Computed values

According to revPBE, orthorhombic zinc germanium nitride (space group Pna2_1, no. 33) (+3% biaxial strain in the (001) plane, other dimensions held) has an orientationally averaged effective hole mass (harmonic average) of 0.380 m_e.

According to DFT (PBEsol), ordered Ga0.5Al0.5P (space group Cm, no. 8) has an orientationally averaged effective hole mass (harmonic average) of 0.340 m_e.

Experiment gives GeTe (R3m) a hole mass of 0.3 m_e (2e+20 carriers per cm³, density-of-states). At the DFT (PBE) level, α-GeTe (space group R3m) (+0.75% biaxial strain in the (0001) plane) (remark: doubtful) shows an orientationally averaged effective hole mass (harmonic average) of 0.143 m_e.

At the DFT (PBE) level, thallium hexachlorostannate (space group Fm-3m, no. 225) (+0.8% biaxial strain in the (110) plane) (remark: doubtful) shows an orientationally averaged effective hole mass (harmonic average) of 1.835 m_e.

At the AM05 level, W4S5Se3 (space group P3m1) (-3% biaxial strain in the (0001) plane) shows an orientationally averaged effective hole mass (harmonic average) of 1.212 m_e.

According to DFT (r2SCAN), Sr2AlTaO6 (space group P4/mmm) (+1.5% biaxial strain in the (001) plane, other dimensions held) (remark: doubtful) has an orientationally averaged effective hole mass (harmonic average) of 1.294 m_e.

At the DFT (PBEsol) level, tetragonal lead titanate (+1.5% biaxial strain in the (001) plane, other dimensions held) shows an orientationally averaged effective hole mass (harmonic average) of 0.508 m_e, a strain energy per atom of 5.364 meV per atom and an average in-plane stress (σ_xx + σ_yy)/2 (tensile > 0) of 4.798 GPa.

According to vdW-DF-cx, InO3Sc (space group P3m1, no. 156) (+2.4% biaxial strain in the (11-20) plane, other dimensions held) (remark: doubtful) has an orientationally averaged effective hole mass (harmonic average) of 0.859 m_e.

According to RPBE, ordered Ga0.625Al0.375N (space group Cm, no. 8) has an orientationally averaged effective hole mass (harmonic average) of 0.539 m_e.

At the DFT (r2SCAN) level, ordered Sn0.5Si0.5O2 (space group P2, no. 3) (+2% uniaxial strain along [010], other dimensions held) shows an orientationally averaged effective hole mass (harmonic average) of 4.681 m_e, a strain energy per atom of 0.350 meV per atom and a uniaxial stress (+ tensile, − compressive) of 0.896 GPa.

At the DFT (r2SCAN) level, HfO9Sr3Ti2 (space group P4/mmm, no. 123) (+1% biaxial strain in the (100) plane, other dimensions held) shows an orientationally averaged effective hole mass (harmonic average) of 1.445 m_e, a strain energy per atom of 3.168 meV per atom and an average in-plane stress (σ_xx + σ_yy)/2 (tensile > 0) of 4.293 GPa.

At the DFT (r2SCAN) level, Ba3HfTi2O9 (space group Pmm2) (-1.6% uniaxial strain along [010]) (remark: doubtful) shows an orientationally averaged effective hole mass (harmonic average) of 1.313 m_e.

According to DFT (r2SCAN), Al2PAs (space group R3m) has an orientationally averaged effective hole mass (harmonic average) of 0.307 m_e.

At the optB88-vdW level, ordered Sn0.25Ge0.75O2 (space group P2, no. 3) (+1% uniaxial strain along [001]) (remark: doubtful) shows an orientationally averaged effective hole mass (harmonic average) of 0.619 m_e.

At the DFT (r2SCAN) level, ordered Mg0.25Zn0.75O (space group I-42m, no. 121) shows an orientationally averaged effective hole mass (harmonic average) of 0.752 m_e.

Measurements on TiO2 (I41/amd) find a hole mass of 0.8 m_e (anatase). According to LDA+U, anatase titanium dioxide has an orientationally averaged effective hole mass (harmonic average) of 1.452 m_e.

According to r2SCAN+rVV10, ordered SnS0.5Se1.5 (space group C2/m, no. 12) (remark: doubtful) has an orientationally averaged effective hole mass (harmonic average) of 0.786 m_e.

At the DFT (PBEsol) level, AlIn2N3 (space group Cmc2_1, no. 36) (+1.5% biaxial strain in the (100) plane) shows an orientationally averaged effective hole mass (harmonic average) of 0.226 m_e, a strain energy per atom of 5.283 meV per atom and an average in-plane stress (σ_xx + σ_yy)/2 (tensile > 0) of 4.341 GPa.

At the DFT (r2SCAN) level, CaTa2O6 (space group P42/mnm) shows an orientationally averaged effective hole mass (harmonic average) of 2.460 m_e.

According to DFT (PBE), Cu2InO4Sc (space group P2/m, no. 10) (remark: doubtful) has an orientationally averaged effective hole mass (harmonic average) of 4.185 m_e.

At the GFN1-xTB (tight binding) level, beta-silicon nitride (space group P6_3/m, no. 176) (+1.5% uniaxial strain along [0001]) shows an orientationally averaged effective hole mass (harmonic average) of 1.673 m_e, a strain energy per atom of 2.515 meV per atom and a uniaxial stress (+ tensile, − compressive) of 4.726 GPa.

According to DFT (r2SCAN), ordered BaZr0.5Ti0.5O3 (space group P4/mmm, no. 123) (at 4 GPa) (remark: doubtful) has an orientationally averaged effective hole mass (harmonic average) of 1.168 m_e.

At the RPBE level, monoclinic lithium zirconate (space group C2/c, no. 15) (-1% biaxial strain in the (001) plane) (remark: doubtful) shows an orientationally averaged effective hole mass (harmonic average) of 1.481 m_e.

Experiment gives unstrained CsPbBr3 (Pnma) a hole mass of 0.24 m_e (single crystal, angle-resolved photoelectron spectroscopy). At the DFT (PBEsol) level, orthorhombic cesium lead bromide (-1% uniaxial strain along [100]) shows an orientationally averaged effective hole mass (harmonic average) of 1.424 m_e, a strain energy per atom of 0.173 meV per atom and a uniaxial stress (+ tensile, − compressive) of -0.130 GPa.

According to DFT (PBEsol), a sheet of yttrium iodide (remark: doubtful) has an orientationally averaged effective hole mass (harmonic average) of 0.592 m_e.

At the SCAN level, GeSi2O6 (space group C2) (-3% uniaxial strain along [100]) (remark: doubtful) shows an orientationally averaged effective hole mass (harmonic average) of 4.427 m_e.

According to DFT (PBE), ordered Al0.75Ga0.25N (space group P3m1, no. 156) (+1.5% shear strain between [1-100] and [0001]) has an orientationally averaged effective hole mass (harmonic average) of 0.822 m_e, a strain energy per atom of 0.794 meV per atom and a shear stress of 1.559 GPa.

According to DFT (r2SCAN), HfO4Sn (space group P-42_1m, no. 113) (-1.5% uniaxial strain along [110]) has an orientationally averaged effective hole mass (harmonic average) of 1.700 m_e, a strain energy per atom of 3.598 meV per atom and a uniaxial stress (+ tensile, − compressive) of -5.955 GPa.

At the DFT-LDA level, S5SeSn3 (space group P3m1, no. 156) (at 1.5 GPa) shows an orientationally averaged effective hole mass (harmonic average) of 0.474 m_e.

According to DFT (PBEsol), ordered Ta0.5Nb0.5SbO5 (space group Pm, no. 6) has an orientationally averaged effective hole mass (harmonic average) of 2.386 m_e.

According to DFT (PBE), Ge2Lu2O5 (space group P-3m1, no. 164) (at 4.5 GPa) (remark: doubtful) has an orientationally averaged effective hole mass (harmonic average) of 1.534 m_e.

According to PBE+SOC, AsBrCaMg (space group Pmm2, no. 25) (remark: doubtful) has an orientationally averaged effective hole mass (harmonic average) of 1.901 m_e.